First-principles data

When MgV4O10 (P21, #4) is calculated with r2SCAN+U, the largest atomic moment is 0.67 μB and the magnetisation is 0.00 T.
When zincochromite (ZnCr2O4) is calculated with HSE06 hybrid DFT, the largest atomic moment is 2.45 μB, the magnetisation is 0.00 T and the lead of parallel spins over the best other order is -29 meV per magnetic atom.
When HfMnGe (Pnma, #62) is calculated with r2SCAN meta-GGA, the largest atomic moment is 3.31 μB, the magnetisation is 0.00 T, the size of the spin polarisation at Fermi level is 0.00 % and the lead of parallel spins over the best other order is -34 meV per magnetic atom.
We ran r2SCAN meta-GGA on Sc2Co (I4/mcm, #140) and found that its largest atomic moment is 0.89 μB, its magnetisation is 0.00 T and its size of the spin polarisation at Fermi level is 0.00 %.
When Mn2GaGe (I4mm, #107) is calculated with r2SCAN meta-GGA, the largest atomic moment is 3.52 μB, the magnetisation is 0.01 T and the size of the spin polarisation at Fermi level is 29 %.
When MnSn(PO4)2 (C2/m, #12) is calculated with r2SCAN+U, the largest atomic moment is 4.16 μB, the magnetisation is 0.00 T and the lead of parallel spins over the best other order is -1 meV per magnetic atom.
When Mn4Al11 (P-1, #2) is calculated with DFT (PBEsol) (remark: the magnetic order is undecided), the largest atomic moment is 0.75 μB, the magnetisation is 0.00 T, the size of the spin polarisation at Fermi level is 0.00 % and the lead of parallel spins over the best other order is -1 meV per magnetic atom.
When CaMn2SnO6 (R3, #146) is calculated with r2SCAN+U (remark: the magnetic order is undecided), the largest atomic moment is 4.17 μB, the magnetisation is 0.00 T and the lead of parallel spins over the best other order is -5 meV per magnetic atom.
When HoFeAl5 (P4/mmm, #123) is calculated with r2SCAN meta-GGA (remark: 4f moments left out), the largest atomic moment is 1.71 μB, the magnetisation is 0.00 T, the size of the spin polarisation at Fermi level is 0.00 % and the lead of parallel spins over the best other order is -141 meV per magnetic atom.
We ran r2SCAN meta-GGA on ScCo (Pm-3m, #221) and found that its largest atomic moment is 1.18 μB, its magnetisation is 0.00 T and its size of the spin polarisation at Fermi level is 0.00 %.
When Nb2Mn9Ge8 (Pnma, #62) is calculated with r2SCAN meta-GGA (remark: the magnetic order is undecided), the largest atomic moment is 3.58 μB, the magnetisation is 0.00 T, the size of the spin polarisation at Fermi level is 0.00 % and the lead of parallel spins over the best other order is -3.7 meV per magnetic atom.
We ran r2SCAN meta-GGA on ScIr2O6 (P-31m, #162) and found that its largest atomic moment is 0.62 μB, its magnetisation is 0.00 T, its size of the spin polarisation at Fermi level is 0.00 % and its lead of parallel spins over the best other order is -15 meV per magnetic atom.
We ran r2SCAN meta-GGA on PuCo2B2 (I4/mmm, #139) and found that its largest atomic moment is 4.69 μB, its magnetisation is 0.98 T and its size of the spin polarisation at Fermi level is 47 %.
When Y3MoO6 (R-3, #148) is calculated with r2SCAN+U, the largest atomic moment is 1.82 μB, the magnetisation is 0.00 T and the lead of parallel spins over the best other order is -1 meV per magnetic atom.
We ran r2SCAN+U+rVV10 on CuCrO2 (R-3m, #166) and found that its largest atomic moment is 2.42 μB, its magnetisation is 0.00 T and its lead of parallel spins over the best other order is -10.4 meV per magnetic atom. Experimentally, it has an ordered moment of 2.8 μB (single crystal, for Cr, 5 K, neutron diffraction).
When Mn5Ni8Sn3 (R-3m, #166) is calculated with r2SCAN meta-GGA, the largest atomic moment is 3.82 μB, the magnetisation is 1.25 T, the size of the spin polarisation at Fermi level is 34 % and the lead of parallel spins over the best other order is 10 meV per magnetic atom.
When W5Mn4Ru (P4/mmm, #123) is calculated with r2SCAN meta-GGA (remark: the magnetic order is undecided), the largest atomic moment is 2.71 μB, the magnetisation is 0.00 T, the size of the spin polarisation at Fermi level is 0.00 % and the lead of parallel spins over the best other order is -3 meV per magnetic atom.
When FeCo4Ga (P3m1) is calculated with r2SCAN meta-GGA, the largest atomic moment is 3.00 μB, the magnetisation is 1.67 T, the size of the spin polarisation at Fermi level is 58 % and the lead of parallel spins over the best other order is 82.7 meV per magnetic atom.
We ran r2SCAN+U on Na2Mn3O7 (P-1, #2) (remark: the magnetic order is undecided) and found that its largest atomic moment is 2.60 μB, its magnetisation is 0.76 T and its lead of parallel spins over the best other order is 0.0 meV per magnetic atom.
We ran r2SCAN meta-GGA on Fe4Ni5 (I4/mmm, #139) and found that its largest atomic moment is 3.04 μB, its magnetisation is 1.80 T, its size of the spin polarisation at Fermi level is 69 % and its lead of parallel spins over the best other order is 73 meV per magnetic atom.
We ran r2SCAN+U on V3(PO4)4 (P21/c, #14) and found that its largest atomic moment is 0.83 μB, its magnetisation is 0.12 T and its lead of parallel spins over the best other order is 1 meV per magnetic atom.
When BaMoF7 (P21/c, #14) is calculated with r2SCAN+U (remark: the magnetic order is undecided), the largest atomic moment is 0.52 μB, the magnetisation is 0.08 T and the lead of parallel spins over the best other order is 0.0 meV per magnetic atom.
We ran r2SCAN+U on Sr2Fe2O5 (Fmmm, #69) and found that its largest atomic moment is 3.87 μB, its magnetisation is 0.00 T and its lead of parallel spins over the best other order is -185 meV per magnetic atom. In the lab, Sr2Fe2O5 (Pnma) shows an ordered moment of 4.5 μB (for Fe, 77 K).
When Cs2CoSiO4 (Cmc21, #36) is calculated with r2SCAN+U, the largest atomic moment is 2.47 μB, the magnetisation is 0.00 T and the lead of parallel spins over the best other order is -2 meV per magnetic atom.